Calculated properties

CsGaO<sub>2</sub> (space group I-42d) by r2SCAN meta-GGA => net spin moment 0.00 μB/atom
Sc5Sb4S (space group I4/mmm), (112) surface by r2SCAN meta-GGA => surface energy σ 0.61 J/m²
RhPt3 (space group I4/mmm), (112) surface by r2SCAN meta-GGA => E<sub>vac</sub> − E<sub>F</sub> 5.52 eV
U<sub>2</sub>Re<sub>3</sub>Si<sub>5</sub> (space group P4/mnc) by r2SCAN meta-GGA => incompressibility 180 GPa
Sr<sub>2</sub>GaSe<sub>4</sub> (space group P2<sub>1</sub>/c) by r2SCAN+rVV10 => shear modulus 19 GPa, elastic modulus 49 GPa
NaNb<sub>3</sub>O<sub>8</sub> (space group Ibam), neutral V<sub>O</sub> center by r2SCAN meta-GGA => total magnetic moment change ΔM upon vacancy formation 0.00 μ_B
BaGe2O5 (space group Cmce), (001) surface by r2SCAN meta-GGA => ionization potential (IP) 5.03 eV
Sr<sub>16</sub>Ru<sub>15</sub>O<sub>48</sub> (space group P-1), neutral V<sub>O</sub> center, O-rich by r2SCAN meta-GGA => formation energy E<sub>f</sub> 2.31 eV
Sc<sub>6</sub>CoCu<sub>5</sub> (space group Immm) by r2SCAN meta-GGA => volume per atom 16.8 Å^3/atom
Ti3Nb3Sn2 (space group R32) by r2SCAN meta-GGA => density 7.49 g cm⁻³, ΔE vs. competing phases 44 meV per atom, cohesive energy E<sub>c</sub> 5.26 eV per atom, total density of states (TDOS) at E<sub>F</sub> 1.26 per eV per atom
CaMnSe2 (space group R-3m) by r2SCAN+rVV10 => formation energy per atom -1.58 eV per atom
Sc3SnC (space group Pm-3m) by r2SCAN+rVV10 => net spin moment 0.00 μB/atom
YAl (110) surface (space group Pm-3m) by r2SCAN meta-GGA => E<sub>vac</sub> − E<sub>F</sub> 3.38 eV
La<sub>3</sub>Ir<sub>2</sub> (space group R-3) by DFT (PBEsol) => incompressibility 66 GPa
MnSn<sub>2</sub>I<sub>6</sub> (space group P-31m) by optB88-vdW (remark: the magnetic order is undecided) => net spin moment 0.56 μB/atom
InRu<sub>2</sub>O<sub>6</sub> (space group P-3m1), neutral V<sub>O</sub> center by r2SCAN meta-GGA => total magnetic moment change ΔM upon vacancy formation 0.00 μ_B
Hg2Ge2As3P (space group C2) by r2SCAN+rVV10 => density 6.86 g cm⁻³, ΔE vs. competing phases 44 meV per atom, cohesive energy E<sub>c</sub> 2.78 eV per atom, total density of states (TDOS) at E<sub>F</sub> 0.00 per eV per atom
K3Se5 (space group P1) by r2SCAN+rVV10 => volume per atom 31.6 Å^3/atom
Zr<sub>3</sub>Si (space group P4<sub>2</sub>/n) by r2SCAN meta-GGA => incompressibility 117 GPa
YTa<sub>3</sub>N<sub>6</sub> (space group P2<sub>1</sub>/m) by r2SCAN meta-GGA (remark: with most of the surface rearranged) => mean specific surface energy of the Wulff polyhedron 1.07 J/m², fractional area of the dominant set of symmetry-equivalent faces on the Wulff polyhedron 37.3 %, degree of flatness of the equilibrium particle shape 1.21, elongation of the Wulff shape 1.49, Wulff crystal sphericity 0.85, nanoparticle formation energy (size 5 nm) -1.184 eV per atom
CoW<sub>7</sub>(P<sub>2</sub>O<sub>7</sub>)<sub>8</sub> (space group P-1) by r2SCAN+U => volume per atom 13.1 Å^3/atom
Cs<sub>2</sub>PbO<sub>2</sub> (space group P-1), gap: G0W0 by the Bethe-Salpeter equation (on r2SCAN's bands) => BSE binding energy of the lowest singlet exciton 0.843 eV, splitting between the lowest singlet and the lowest bright exciton 565 meV, offset above S<sub>1</sub> of the lowest singlet exciton that is not optically dark 565 meV, total oscillator strength of the lowest bright exciton 0.30 per nm³, oscillator strength f of the lowest-energy bright exciton, maximized over light polarization 0.9 per nm³, singlet–triplet exchange splitting of the lowest exciton 262.3 meV
LaPt2Ge2 (space group P4/nmm), (201) surface by r2SCAN+rVV10 => E<sub>vac</sub> − E<sub>F</sub> 3.57 eV
Ba<sub>2</sub>CdTe<sub>3</sub> (space group Pnma) by r2SCAN+rVV10 => density 5.70 g cm⁻³, ΔE vs. competing phases -7 meV per atom, cohesive energy E<sub>c</sub> 3.80 eV per atom
Ru<sub>2</sub>SeS<sub>3</sub> (space group P2<sub>1</sub>), Rh<sub>Ru</sub> center by the study of a defect (r2SCAN, against HSE06's band edges) => defect formation energy (DFE) with E<sub>F</sub> at the center of the band gap, under defect-favoring growth conditions -0.65 eV, formation energy of the defect on its preferred site (Fermi level at midgap, most favourable chemical potentials) -0.65 eV
Sc<sub>2</sub>Au (space group Pnma) by DFT (PBEsol) => volume per atom 20.7 Å^3/atom
TiTe<sub>3</sub> (101) surface (space group P2<sub>1</sub>/m) by r2SCAN+rVV10 => E<sub>vac</sub> − E<sub>F</sub> 4.65 eV
Cu4SiP8 (space group I41/a) by HSE06 hybrid DFT => calculated direct gap E<sub>g</sub>^dir 2.04 eV
BaPd<sub>4</sub>B (space group Pnma) by r2SCAN meta-GGA => net spin moment 0.00 μB/atom
Li3Ni4Al2 (space group P-3m1) by r2SCAN meta-GGA => incompressibility 102 GPa
scheelite-type ScVO4 (space group I41/a) by DD-r2SCANH => calculated band-gap energy 4.37 eV [experimental value: ScVO4 (I41/amd): optical gap = 3.49 eV (77 K, lowest band of the luminescence excitation spectrum)]
Cs2NaSmF6 (space group Fm-3m) by HSE06 hybrid DFT (remark: 4f levels left out) => calculated direct gap E<sub>g</sub>^dir 9.10 eV